rVV10 predicts that As4Te2S in R-3m (remark: without LO-TO splitting) has a highest optical phonon frequency at Γ of 243 cm-1.
r²SCAN+D3(BJ) predicts that LiSc2BiO6 in R3 (12% unlike-species pairs, R3 ordering) (remark: doubtful) has a directional harmonic mean hole mass ⟨1/mh*⟩⁻¹ of 4.497 m₀.
DD-PBE0 predicts that SrSbS4 in P-1 has a computed E_gap of 1.35 eV.
BEEF-vdW gives Al8P3Sb5 in P3m1 an atomic volume of 26.6 Å^3/atom.
WC gives WFe3Si2 in P4/mmm (at 6 gigapascals) a DOS within ~0.2 eV of EF of 0.509 states/eV per atom.
DFT-PBEsol predicts that TiNbSi2As2 in P4mm has a bulk modulus of 152 GPa.
In experiments on Ti3Ni4 (R-3), the volume is 13.23 Å³/atom (diffraction). EAM (force field) gives Ti3Ni4 in I4/mmm (remark: doubtful: it relaxed to a cell whose proportions differ from the given one's by over 8%) an atomic volume of 13.8 Å^3/atom.
SevenNet-0 (machine-learned potential) gives BaNaSeF in P4/nmm an atomic volume of 25.2 Å^3/atom.